Simulation summary

roquesite (copper indium sulfide) by DFT (PBE) → formation energy -0.49 eV atom⁻¹ [expt.: formation enthalpy = -0.574 eV per atom (give or take 0.034, from 902 to 1,110 K, by Knudsen-cell mass spectrometry)]
L12 Fe3Pt by vdW-DF2 → formation energy -0.06 eV atom⁻¹
dichromium nitride (Cr2N) [P-31m] by AM05 → formation energy -0.49 eV atom⁻¹ [expt.: formation enthalpy = -30 kcal/mol (298.15 K)]
MnPt [P4/mmm] by r2SCANh → formation energy -0.84 eV atom⁻¹
UB2 [P6/mmm] by r2SCAN+rVV10, corrected for spin-orbit coupling → formation energy -0.63 eV atom⁻¹ [expt.: formation enthalpy = -164.5 kJ/mol (298 K)]
BaLa2In2Se7 [Pbam] by DFT (PBE) → formation energy -1.45 eV atom⁻¹
Li3Al2 [R-3m] by hybrid DFT (HSE06) → formation energy -0.22 eV atom⁻¹
Cs2AgVS4 [Fddd] by DFT (PBEsol) → formation energy -1.01 eV atom⁻¹
orthorhombic PtSi [Pnma] by revPBE+D3 → formation energy -0.75 eV atom⁻¹ [expt.: formation enthalpy = -120 kJ/mol (298.15 K)]
filled skutterudite LaFe4Sb12 by HSE06+D3 → formation energy -0.17 eV atom⁻¹
olivine cadmium orthogermanate by r2SCAN+rVV10 → formation energy -1.61 eV atom⁻¹
Cu3CdTi4O12 [Im-3] by r2SCAN+U → formation energy -2.34 eV atom⁻¹
quartz-type gallium arsenate by r2SCAN+D3 → formation energy -1.67 eV atom⁻¹ [expt.: formation enthalpy = -240.6 kcal/mol (298 K)]
KAg2SbS3 [P-1] by r2SCANh → formation energy -0.57 eV atom⁻¹
Hg3Se2Br2 [C2/m] by optB86b-vdW → formation energy -0.33 eV atom⁻¹
full-Heusler Ni2VSn by vdW-DF2 → formation energy 0.04 eV atom⁻¹
tetragonal Mo5Si3 [I4/mcm] by PET-OMat (a learned potential that was trained on PBE), at its own relaxed structure and not DFT's → formation energy -0.40 eV atom⁻¹ [expt.: formation enthalpy = -305.6 kJ/mol, or -0.3959 eV/atom (298 K, direct synthesis calorimetry)]
Ba4B11O20F [Cmc21] by r2SCAN+D3 → formation energy -2.92 eV atom⁻¹
delafossite copper aluminum oxide [R-3m] by HSE06+D3 → formation energy -2.20 eV atom⁻¹
Tl-2212 (Tl2Ba2CaCu2O8) [I4/mmm] by DFT (LDA) → formation energy -1.81 eV atom⁻¹
sodium triborate (NaB3O5) [P21/c] by optB86b-vdW → formation energy -2.49 eV atom⁻¹ [expt.: formation enthalpy = -2299.1 kJ/mol (monoclinic, 298 K)]
FeSi-type PdGa by optB86b-vdW → formation energy -0.65 eV atom⁻¹ [expt.: formation enthalpy = -143 kJ/mol (give or take 0.024, by high-temperature direct synthesis calorimetry)]
hexagonal palladium silicide by BEEF-vdW, with its ensemble's spread → formation energy -0.63 eV atom⁻¹ [expt.: formation enthalpy = -240 kJ/mol (298 K)]
V5Ge3 [I4/mcm] by DFT (r2SCAN) → formation energy -0.41 eV atom⁻¹ [expt.: formation enthalpy = -331.8 kJ/mol (tetragonal, 298 K)]